When Ta2VN3 in P-6 is calculated with GGA-PBEsol, the average volume per atom is 10.5 Å³ per atom. We ran PBEsol+D3(BJ) on Sb4Se2STe3 in Cm (remark: doubtful: the average over energy may be far from the value at the Fermi level itself, and can even change the other way) and found that its DOS near E_F (about ±0.2 eV) is 0.197 states/eV per atom. We ran LDA on tetragonal tin monoxide (-0.8% equibiaxial strain in (001)) and found that its calculated electronic band gap is 0.00 eV. Experimentally, unstrained SnO (P4/nmm) has a band gap of 0.7 eV. We ran revPBE on TaVS5 in I4mm and found that its DOS near E_F (about ±0.2 eV) is 0.584 states/eV per atom. We ran r²SCAN on Nb4Ta2C3 in C2/m (C2/m atomic arrangement with 39% mixed pairs) (remark: doubtful: it includes the strain energy of another functional's geometry) and found that its ΔE relative to the C2/m ordered structure (50% unlike pairs) is 0.677 meV/atom. When Au3Cd in Fm-3m is calculated with GGA-PBEsol, the DOS near E_F (about ±0.2 eV) is 0.274 states/eV per atom. We ran GGA-PBEsol on Ni5PdFeMn in P4/mmm (+1.6% equibiaxial strain in (100)) and found that its DOS near E_F (about ±0.2 eV) is 0.707 states/eV per atom, its spin polarization near the Fermi level is -40.66 %, its largest atomic spin magnetic moment is 3.476 Bohr magnetons, its strain energy is 4.801 meV/atom and its mean biaxial stress (tension positive) is 4.052 GPa. When SiGe in P3m1 (+2.4% equibiaxial strain in (0001)) is calculated with GGA-PBEsol, the average volume per atom is 22.3 Å³ per atom. We ran GGA-PBE on Dy8CoGa2Al in Cmc21 and found that its lattice constant a is 10.07 Å, its b-axis lattice constant is 17.48 Å and its lattice parameter c is 6.889 Å. When Sr3Mn2O5 in Immm is calculated with PBE+U, the average volume per atom is 15.3 Å³ per atom. We ran AM05 on Zn2SSe in P3m1 (+4.5% [11-20] uniaxial strain, lateral dimensions fixed) and found that its strain energy is 13.20 meV/atom and its uniaxial stress (tension positive) is 4.527 GPa. We ran PET-OMat-S (machine-learned potential) on Zn2CdMgS4 in Amm2 (+1.2% equibiaxial strain in (010)) and found that its strain energy is 2.252 meV/atom and its mean biaxial stress (tension positive) is 1.335 GPa. We ran SCAN on B2 AlIr (under an applied pressure of 5 GPa) and found that its calculated electronic band gap is 0.00 eV. We ran rVV10 on AlCl3 in R-3 (on the lattice of FeCl3) and found that its harmonic mean of the directional hole effective masses is 1.235 m_e. We ran r²SCAN on WZ gallium arsenide and found that its minimum optical phonon frequency ω_min at the Γ point (imaginary modes negative) is 60.25 cm⁻¹. When AlN in Fm-3m is calculated with GGA-PBE, the energy relative to wurtzite is 172.1 meV/atom.